{"compound": "ordered CuIn0.5Al0.5O2", "space_group": "P-3m1, trigonal", "method": "HSE06", "average volume per atom [A^3/atom]": 11.8}
{"compound": "MgB2O4", "space_group": "P2_1/c, monoclinic", "system": "temperature: 300, mass of: Mg, mass: 6.0", "method": "Boltzmann equation in r2SCAN, with Mg's mass set to 6", "orientation-averaged phonon thermal conductivity at 300 K from the Boltzmann transport equation using r²SCAN and a modified mass for one element [W/(m·K)]": 4.20, "largest eigenvalue of κ_lat (r2SCAN, phonon BTE, T = 300 K, one element's mass altered) [W/(m·K)]": 4.59, "lattice thermal conductivity along the least conductive direction at 300 K (BTE, r2SCAN, one element's atomic mass modified) [W/(m·K)]": 3.80, "lattice thermal conductivity anisotropy κ_max/κ_min at 300 K with one element's mass changed (BTE, r2SCAN)": 1.21, "r2SCAN BTE isotope-pure κph at T = 300 K, averaged over directions, with one element assigned a different mass [W/(m·K)]": 4.23, "average frequency-normalised phonon broadening at 300 K from Boltzmann transport in r2SCAN with a modified mass for one element [%]": 2.09}
{"compound": "AuY2", "space_group": "Pnma, orthorhombic", "method": "r²SCAN", "ωp,mid/ωp,max (principal values)": 0.96, "flat-surface solar absorptance [%]": 48, "plasmonic figure of merit −ε′/ε″ at 1550 nm": 0.00, "reflectance at 1550 nm [%]": 56, "difference in %R between polarizations (λ = 1550 nm) [points]": 8}
{"compound": "NiLa2Si", "space_group": "Pmc2_1, orthorhombic", "method": "r2SCAN+rVV10", "average volume per atom [A^3/atom]": 23.8}
{"compound": "Ba3RhC3N3", "space_group": "P6_3/m, hexagonal", "method": "r²SCAN", "r2SCAN-BTE phonon thermal conductivity at 300 K, maximised over all directions [W/(m·K)]": 2.59}
{"compound": "Ti3Ge2", "space_group": "P4/mbm, tetragonal", "method": "r²SCAN", "vF (rms) [10⁵ m/s]": 2.16, "plasma frequency ωp along a [eV]": 2.28, "ωp,b [eV]": 2.28, "ωp,c [eV]": 2.09}
{"compound": "PdRb3O2", "space_group": "P4_12_12, tetragonal", "method": "HSE06", "calculated minimum vertical gap between the valence and conduction bands [eV]": 1.79}
{"compound": "YOsSi", "space_group": "Pnma", "method": "r²SCAN", "total magnetic moment per atom [μB/atom]": 0.00}
{"compound": "Mo2Nb7(010) surface", "space_group": "Immm, orthorhombic", "method": "r²SCAN", "E_surf [J/m²]": 2.54}
{"compound": "Hf4ScN4", "space_group": "I4/m, tetragonal", "method": "the bands' velocities (r2SCAN, with PBEsol's spin-orbit correction)", "unscreened plasma frequency (r2SCAN, spin-orbit corrected where applicable) [eV]": 4.08}
{"compound": "Al2Sc6O", "space_group": "Fm-3m, cubic", "method": "r²SCAN", "bulk modulus B0 [GPa]": 84}
{"compound": "MnNb2O6", "space_group": "Pbcn", "method": "r2SCAN+U", "min. optical phonon freq. [cm⁻¹]": 67}
{"compound": "face-centered cubic Pr", "method": "r2SCAN+rVV10", "formation energy [eV atom⁻¹]": 0.01}
{"compound": "In3PdBa2", "space_group": "Cm, monoclinic", "method": "r²SCAN", "λep⟨(ħω)²⟩ in r²SCAN, including any correction for spin–orbit coupling [meV²]": 20, "ω_log (r2SCAN, with any SOC correction) [meV]": 7.2}
{"compound": "La3As2Te", "space_group": "C2/m, monoclinic", "system": "spin-orbit: if heavy", "method": "the Boltzmann equation for a metal (r2SCAN, scaled by Ziman's formula, with PBEsol's spin-orbit correction)", "phonon-limited electrical resistivity at 77 K from the Ziman formula [μΩ·cm]": 4.57}
{"compound": "Zn2Au5Ag5", "space_group": "C2/m, monoclinic", "method": "r²SCAN", "modulus of rigidity (G) [GPa]": 24, "E [GPa]": 68}
{"compound": "chalcopyrite CdGeP2", "space_group": "I-42d", "method": "HSEsol", "average volume per atom [A^3/atom]": 21.9, "lab value": "volume 22.15 Å³/atom (diffraction)"}
{"compound": "A15 SnNb3", "space_group": "Pm-3n, cubic", "method": "PBEsol", "average volume per atom [A^3/atom]": 18.2, "lab value": "volume 18.64 Å³/atom (diffraction)"}
{"compound": "VTa4CaO12", "space_group": "P1, triclinic", "method": "r2SCAN+U", "modulus of rigidity (G) [GPa]": 77, "E [GPa]": 191}
{"compound": "Nb2Hf3B6", "space_group": "Cmmm, orthorhombic", "method": "Eliashberg theory (on r2SCAN's linear response, with PBEsol's spin-orbit correction)", "r2SCAN electronic specific heat coefficient γ, including any spin-orbit correction [mJ/(mol K²)]": 8.25, "anisotropic Eliashberg Tc (r2SCAN, with any spin-orbit correction) [K]": 0.0, "dimensionless e-ph coupling constant": 0.27, "isotropic Eliashberg Tc [K]": 0.0, "λep⟨(ħω)²⟩ in r²SCAN, including any correction for spin–orbit coupling [meV²]": 653, "ω_log (r2SCAN, with any SOC correction) [meV]": 35.4}
{"compound": "PbSi3", "space_group": "P-4m2, tetragonal", "method": "r²SCAN", "bulk modulus B0 [GPa]": 69}
{"compound": "SrZn4Ge2", "space_group": "Cmmm", "system": "(041) surface", "method": "r²SCAN", "work function φ [eV]": 3.59}
{"compound": "L12 AlPt3(111) surface", "method": "r²SCAN", "work function φ [eV]": 5.09}
{"compound": "Rh5SrP2", "space_group": "Immm, orthorhombic", "method": "r2SCAN, Reuss's bound at 300 K", "bulk modulus in the Reuss approximation at T = 300 K from the r2SCAN meta-GGA [GPa]": 153.1}
{"compound": "ilmenite TiFeO3", "space_group": "R-3, rhombohedral", "method": "r²SCAN", "remark": "without scattering by electrons or spins", "a-axis lattice thermal conductivity at 300 K (r2SCAN, phonon BTE) [W/(m·K)]": 5.42, "phonon thermal conductivity along b at 300 K from r²SCAN Boltzmann transport calculations [W/(m·K)]": 5.42, "lattice thermal conductivity κL in the c direction at 300 K from the phonon BTE with the r2SCAN functional [W/(m·K)]": 3.18, "mean κ_lat at 300 K with no phonon–isotope scattering (r2SCAN phonon BTE) [W/(m·K)]": 4.68, "r2SCAN-BTE phonon thermal conductivity at 300 K, maximised over all directions [W/(m·K)]": 5.42, "lab value": "thermal conductivity 2.8 W/(m K) (ilmenite, approximate), thermal conductivity 2.38 W/(m K) (ilmenite, 293 K)"}
{"compound": "SnNa2", "space_group": "Cmcm, orthorhombic", "method": "r²SCAN", "formation energy [eV atom⁻¹]": -0.22, "lab value": "SnNa2 (phase not stated): formation enthalpy -14.4 kcal/mol (298 K)"}
{"compound": "ZrNb2Pd9", "space_group": "I4/mmm", "method": "r²SCAN", "bulk modulus B0 [GPa]": 204}
{"compound": "SnHgAg2Te2S2", "space_group": "C2, monoclinic", "method": "r2SCAN+rVV10", "total magnetic moment per atom [μB/atom]": 0.00}
{"compound": "K4MgMo3O12", "space_group": "P-1", "method": "r²SCAN", "average volume per atom [A^3/atom]": 17.5}
{"compound": "MnMg4Se5", "space_group": "I-4, tetragonal", "method": "r2SCAN+rVV10", "piezoelectric charge coefficient d33 along the direction of its maximum [pC/N]": 5.29, "maximum longitudinal piezoelectric stress coefficient [C/m2]": 0.26, "maximum effective transverse piezoelectric coefficient e31,f [C/m2]": 0.24, "dh [pC/N]": 0.0, "largest shear piezoelectric strain constant [pC/N]": 9.2}
{"compound": "BaSn3O4", "space_group": "P-62c", "method": "DD-r2SCANH with spin-orbit coupling", "offset of the lowest direct gap above the band gap computed with DD-r²SCANH [eV]": 0.00}
{"compound": "V3CaO5", "space_group": "Cmcm, orthorhombic", "method": "r²SCAN", "maximum on-site magnetic moment [Bohr magnetons]": 1.66, "magnetization [T]": 0.00, "energy change from FM to the most stable non-FM ordering [meV per magnetic atom]": -123}